Simulation summary

compound  symmetry  case  functional  calculated energy band gap [eV]  observed
AuNi4Lu  F-43m  -  hybrid DFT (HSE06)  0.00  -
Zn3Ca2STe4  R3m  -  hybrid DFT (HSE06)  2.05  -
GaY4N5  Immm  on the lattice of Sc4GaN5  DD-PBE0  0.75  -
Ag4KCsRb2Te4  C2/m  -  hybrid DFT (HSE06)  1.29  -
magnesium metasilicate post-perovskite  Cmcm  -  hybrid DFT (HSE06)  7.10  MgSiO3 (enstatite, Pbca): band gap = 8.8 eV (300 K, normal-incidence specular reflectance)
GaCuMn  P63/mmc  -  hybrid DFT (HSE06)  0.00  -
Ti2NSb  R3m  -  hybrid DFT (HSE06)  0.00  -
Al4Ir6VTa  I4/mmm  -  HISS  0.00  -
Au2ZnMgK2Se4  C222  -  GW (G0W0 from r2SCAN)  2.83  -
Al6ScY2  P6/mmm  -  hybrid DFT (HSE06)  0.00  -
InGeTe  R-3m  on the lattice of InSnTe  DFT (r2SCAN)  0.00  -
AlInN2  R3m  -0.8% biaxial strain in the (10-10) plane  GW (G0W0 from HSE06)  2.33  Al0.5In0.5N (alloy, wurtzite, P63mc): optical gap = 2.56 eV (film, sputtered on sapphire, degenerate n-type 10^20-10^21 cm-3, Burstein-Moss shifted)
Sn6STe5  P-3m1  -3% biaxial strain in the (10-10) plane  hybrid DFT (HSE06)  0.00  -
Pt2TiS2Se4  P3m1  at 1 GPa  HSE06+D3(BJ)  0.00  -
Nb2TaTi  Fm-3m  -  DFT-PBEsol  0.00  -
AlIn3Sb4  P3m1  -  hybrid DFT (HSE06)  0.70  -
Ta2HfC2Si  I4mm  -  DFT (r2SCAN)  0.00  -
germanium diselenide  C222  on the lattice of SiSe2  optB88-vdW  0.00  unstrained GeSe2 (amorphous): optical gap = 2.18 eV (298 K, Tauc gap)
Sn2Ge9Si  P3m1  -  N12  0.00  -
Y2CuGa  Fm-3m  -  hybrid DFT (HSE06)  0.00  -
double perovskite La2MgGeO6  -  at 5 GPa  hybrid DFT (HSE06)  6.08  -
Al3InP2Sb2  P-4m2  on the lattice of InGa3P2Sb2  evGW0@PBEsol  1.72  -
HfNi5  Cmmm  -  HISS  0.00  -
Al3Co5  Im-3m  -  DFT (LDA)  0.00  -
CuNa5O2Te  P4/mmm  -  DD-r2SCANH  3.51  -
4H(a)-tantalum diselenide  -  -1% biaxial strain in the (0001) plane  mBEEF  0.00  unstrained TaSe2 (P63/mmc): band gap = 0 eV (a metal, no gap)
W2TiSi2C5  R3m  +1% uniaxial strain along [0001]  MS1  0.00  -
rock-salt cesium bromide  Fm-3m  -  DFT (LDA)  4.23  CsBr (Pm-3m): band gap = 7.18 eV
AlBP2  P3m1  +1% uniaxial strain along [1-100]  hybrid DFT (HSE06)  1.17  -
antiperovskite Sc3InN  Pm-3m  -  HISS  0.00  -
Mg2Zn5STe6  R3m  -  hybrid DFT (HSE06)  1.43  -
sodium tetrachlorozincate  Cmmm  -  r2SCAN+D3(BJ)  4.92  -